## Ta3W13 [Amm2]
r²SCAN results
atomic volume: 16.2 A^3/atom

## cubic TiMn [Pm3̄m, no. 221]
r2SCAN+DMFT at 600 K with a fixed double counting, paramagnetic results
DMFT bandgap Eg in the PM phase: 0.0 eV
mass renormalisation factor within DMFT: 1.42
γ_DMFT per f.u.: 8.7 mJ/(mol K²)
largest DMFT instantaneous local moment m_inst along the spin quantisation axis: 1.94 μ_B
largest screened local moment along one axis from paramagnetic DMFT: 0.49 μ_B

## half-Heusler TiPtSn, (111)-oriented surface
r²SCAN results
γ_surf: 1.64 J/m²

## MgTi3N [Pm-3m]
r2SCAN+DMFT at 600 K with a fixed double counting, paramagnetic results
DMFT bandgap Eg in the PM phase: 0.0 eV
mass renormalisation factor within DMFT: 1.20
instantaneous on-site magnetic moment m_inst (DMFT): 1.618 μ_B

## C14 TbMg₂, (112̄0)-oriented surface
r²SCAN results
γ_surf: 0.98 J/m²

## cubic SmMn₇O₁₂ [Im3̄, no. 204], (321)-oriented surface
r²SCAN results
γ_surf: 1.30 J/m²

## hexagonal Cs₃OCl [P6₃/mmc, no. 194]
HSE06 results
computed energy band gap: 3.03 eV

## tetragonal V₅Sb₄ [I4/m, no. 87]
r²SCAN results
E_f: -0.21 eV/atom

## SrBi2O6 [P-31m]
r²SCAN results
theoretical density: 6.91 g/cm³
decomposition energy (negative if stable): 22 meV per atom
E_coh: 4.06 eV/atom

## calcite-type FeBO3 [R-3c]
the RPA on the spins' coupling (on r2SCAN+U's orbitals) results
RPA ferromagnetic stabilization energy: -90 meV per magnetic atom
RPA cation–anion–cation exchange constant: -15.0 meV

## GeSi2O6 [C2/c]
r²SCAN results
rigidity modulus: 25 GPa
modulus of elasticity: 57 GPa

## tetragonal ZnBeTe₂ [P4̄m2, no. 115]
HSE06 results
computed energy band gap: 2.53 eV

## orthorhombic rubidium tetrathiotungstate [Pnma, no. 62]
r2SCAN+rVV10 results
atomic volume: 29.8 A^3/atom
observed: volume = 29.87 Å³/atom (diffraction)

## AlB2-type scandium diboride, (112̄2)-oriented surface
r²SCAN results
γ_surf: 2.72 J/m²

## AsSCl [P21/c]
r2SCAN+rVV10 results
E_f: -0.49 eV/atom

## rhombohedral SrHfP₂ [R3̄m, no. 166]
r²SCAN results
computed energy band gap: 0.00 eV

## GdInO3 [P63cm]
r²SCAN results
rigidity modulus: 62 GPa
modulus of elasticity: 163 GPa

## orthorhombic PbUO₂(SeO₃)₂ [Pmc2₁, no. 26], (010)-oriented surface
r²SCAN results
ionisation energy: 6.33 eV

## rock-salt TiC [Fm-3m]
OFR2 results
net spin moment: 0.00 μ_B/atom

## monoclinic Ga₂AlAsS₃ [Cm, no. 8], (010)-oriented surface
r2SCAN+rVV10 results
γ_surf: 0.67 J/m²

## rhombohedral ordered Sr₀.₅Ca₀.₅O [R3̄m, no. 166], no spin
r2SCAN+rVV10 results
rigidity modulus: 69.5 GPa
modulus of elasticity: 171 GPa

## thortveitite-type cadmium diarsenate
r²SCAN results
E_f: -1.42 eV/atom

## monoclinic C₄HN₅ [P2₁/c, no. 14]
evGW0 from r2SCAN results
lowest direct quasiparticle bandgap at the evGW₀ level: 7.29 eV

## monoclinic Cd₂ZnTe₃ [Cc, no. 9], (221̄)-oriented surface
r2SCAN+rVV10 results
γ_surf: 0.49 J/m²

## monoclinic Ag₃F₅ [C2/m, no. 12]
r²SCAN results
E_f: -1.28 eV/atom

## monoclinic V₈MoTc₂ [C2/m, no. 12], (110)-oriented surface
r²SCAN results
γ_surf: 3.15 J/m²

## FeN [F-43m]
HSE06 results
computed energy band gap: 1.42 eV

## monoclinic SiPN₃ [P2₁, no. 4], (100)-oriented surface
r2SCAN+rVV10 results
γ_surf: 1.89 J/m²

## half-Heusler MgCuBi [F-43m]
derived from the RPA on a second structure type (on r2SCAN's orbitals) results
absolute RPA energy difference relative to the ZrBeSi-type structure: 214 meV per atom

## Fe4Ti2O9 [Cc], double counting: fixed, bands: pbesol, kelvin: 600
PBEsol+DMFT at 600 K with a fixed double counting results
proportion of states on the magnetic ions at the poorer edge of the DMFT band gap, defined as 0 if the gap is absent or set by a broad band: 0.00 %

## chalcopyrite cadmium silicon diarsenide
the RPA on a second structure type (on r2SCAN's orbitals) results
E_rel (α-NaFeO₂ type, RPA): 257 meV per atom
abs(ΔE_RPA) relative to the alpha-NaFeO₂-type phase: 257 meV per atom

## monoclinic C₆H₁₄N₄ [P2₁/c, no. 14]
HSE06 results
computed minimum direct energy gap: 5.50 eV